Calculated properties

Crystal & Symmetry & System & experimental value & Theory & Result \\
\hline
In1 Ni5 P1 & P4/mmm, tetragonal & - & - & SevenNet-l3i5 (machine-learned potential) & Hill-averaged shear modulus G$_H$ 54.13 GPa; Young's modulus (Voigt–Reuss–Hill average) 146.6 GPa; elastic stiffness c11 228.2 GPa; elastic stiffness c12 140.9 GPa; elastic stiffness c13 132.7 GPa; elastic stiffness c33 234.0 GPa \\
uranium dialuminide (UAl$_2$) & Fd-3m, cubic & [001] axis strained uniaxially by +1% & - & r2SCAN & magnetic moment 0.98 μB per atom \\
TaMoWReSe8 & Pmm2 & - & - & rVV10 & computed electronic band gap 0.00 eV \\
Ge1 Ni3 Pd2 Si3 & Amm2, orthorhombic & sheared by +2.4% between the [010] and [100] axes & - & r2SCAN & strain energy E$_s$ 1.393 meV atom⁻¹; σ$_{shear}$ 1.398 GPa \\
Ga2 N8 Sc3 Y3 & R3m, rhombohedral & - & - & HISS+SOC & m$_e$* 0.41 m_0 \\
hexagonal zirconium monoxide & - & at 15 GPa & ZrO (Fm-3m) at ambient pressure: volume = 12.33 Å³/atom (diffraction) & mBEEF & volume per atom 12.0 Å3/atom \\
Co1 Ir1 Mg1 Sn1 & F-43m, cubic & (110)-plane biaxial strain: +3%, cell clamped out of plane & - & HLE17 & magnetic moment 0.31 μB per atom \\
I2 K1 Tl1 & R-3m, rhombohedral & at 4 GPa & - & PBEsol & volume per atom 35.4 Å3/atom \\
Ac1 Ag1 O6 Te1 & P312, trigonal & - & - & r2SCAN & enthalpy of formation -1.62 eV atom⁻¹ \\
PtAg & Pm-3m & - & - & EAM (force field) & volume per atom 16.0 Å3/atom \\
Al1 C2 O1 Ti4 & P-6m2, hexagonal & constrained to the Ti$_4$GaC$_2$O lattice & - & r2SCAN & density of states within about 0.2 eV of the Fermi energy 0.360 states/eV per atom; Hill-averaged shear modulus G$_H$ 143.7 GPa; Young's modulus (Voigt–Reuss–Hill average) 344.3 GPa; elastic stiffness c11 394.1 GPa; elastic stiffness c12 84.73 GPa; elastic stiffness c13 92.99 GPa \\
C$_6$H$_{16}$O$_{14}$ & P-1, triclinic & under biaxial strain of -0.5% in the (001) plane & - & rVV10 & direction-averaged hole mass m$_h$ (harmonic mean) 1.848 m_0 \\
O1 Sc3 Sn1 & Pm-3m, cubic & - & - & SevenNet-l3i5 (machine-learned potential) & volume per atom 17.1 Å3/atom \\
Li$_4$H$_{16}$Sb$_3$PC$_4$O$_{12}$ & P1, triclinic & - & - & HSE06+D3 & computed electronic band gap 5.12 eV \\
CuAl2-type iron distannide & - & under biaxial strain of -2.4% in the (001) plane & unstrained FeSn2 (C16 (CuAl2 type), I4/mcm): ordered moment = 1.64 μB (for Fe, 5 K) & WC & density of states within about 0.2 eV of the Fermi energy 0.537 states/eV per atom; spin polarization near the Fermi level -33.26 %; largest atomic spin magnetic moment 1.501 μB; strain energy E$_s$ 14.69 meV atom⁻¹; average of the two in-plane principal stresses (tension taken as positive) -5.569 GPa \\
Cu1 Ru2 Ti3 & P4/mmm, tetragonal & [001] axis strained uniaxially by +2.4% & - & r2SCAN & lattice constant a 3.047 Å; cell length c 9.419 Å; crystal density 7.772 g/cc; average distance from each atom to its closest neighbor 2.657 Å; shortest bond length from Ti to its first coordination sphere 2.648 Å; longest Ti bond length in the first coordination shell 2.682 Å \\
Co1 Cu2 Pt2 & P-3m1, trigonal & [0001] axis strained uniaxially by +2.4% & - & r2SCAN & magnetic moment 0.47 μB per atom \\
Al3 Cu2 Rh1 & P-3m1, trigonal & - & - & WC & density of states within about 0.2 eV of the Fermi energy 0.229 states/eV per atom \\
Cr6IrRh & Pm-3 & +2% biaxial strain in the (001) plane & - & LDA & density of states within about 0.2 eV of the Fermi energy 1.594 states/eV per atom \\
As1 Ga4 N1 P2 & Pmm2, orthorhombic & constrained to the Al$_4$NP$_2$As lattice & - & HSE06 & average distance from each atom to its closest neighbor 2.233 Å; average first-shell bond length around the Ga site 2.246 Å \\
Co4 Pt1 Ti5 & P4/mmm, tetragonal & - & - & PBEsol & density of states within about 0.2 eV of the Fermi energy 1.109 states/eV per atom; spin polarization near the Fermi level 15.11 %; largest atomic spin magnetic moment 0.599 μB \\
niobium (Nb) & Im-3m, cubic & [001] axis strained uniaxially by -3% & unstrained Nb (Im-3m): volume = 18.56 Å³/atom (diffraction) & SevenNet-l3i5 (machine-learned potential) & volume per atom 18.2 Å3/atom \\
Fe2 Ga1 In1 Ni12 & I4/mmm, tetragonal & - & - & PET-OMat-S (machine-learned potential) & wavenumber of the lowest-lying optical phonon at the Brillouin zone centre (negative if imaginary) 102.9 cm^-1 \\
gamma-lead tetragermanate & - & - & volume = 12.59 Å³/atom (diffraction) & SG4 & volume per atom 12.7 Å3/atom \\
Cr1 Fe10 W1 & Cm, monoclinic & - & - & r2SCAN & density of states within about 0.4 eV of the Fermi energy 1.250 states/eV per atom \\
Zr2TiS2Se4 & P3m1 & -2% biaxial strain in the (0001) plane & - & r2SCAN+D3(BJ)-ATM & density of states within about 0.2 eV of the Fermi energy 0.111 states/eV per atom; strain energy E$_s$ 9.016 meV atom⁻¹; average of the two in-plane principal stresses (tension taken as positive) -3.006 GPa \\
Se2 Sr1 Te1 & P4mm, tetragonal & - & - & HSEsol & volume per atom 28.3 Å3/atom \\
Al4 Br1 Cl1 I2 S4 & P1, triclinic & - & - & rev-vdW-DF2 & enthalpy of formation -1.21 eV atom⁻¹ \\
Pt3AgCu4 & Pmm2 & - & - & r2SCAN & density of states within about 0.2 eV of the Fermi energy 0.445 states/eV per atom \\
TiMnFe4 & F-43m & +2.25% shear strain between [001] and [110] & - & AM05 & density of states within about 0.2 eV of the Fermi energy 0.861 states/eV per atom; spin polarization near the Fermi level 17.63 %; largest atomic spin magnetic moment 3.175 μB \\
Ag2InSbSe4 & I-4m2 & -1% biaxial strain in the (001) plane & - & PBEsol & density of states within about 0.2 eV of the Fermi energy 0.263 states/eV per atom; strain energy E$_s$ 2.303 meV atom⁻¹; average of the two in-plane principal stresses (tension taken as positive) -1.650 GPa \\
In1 Ti5 & Cmmm, orthorhombic & [010] axis strained uniaxially by +0.75% & - & r2SCAN & longest In bond length in the first coordination shell 3.000 Å \\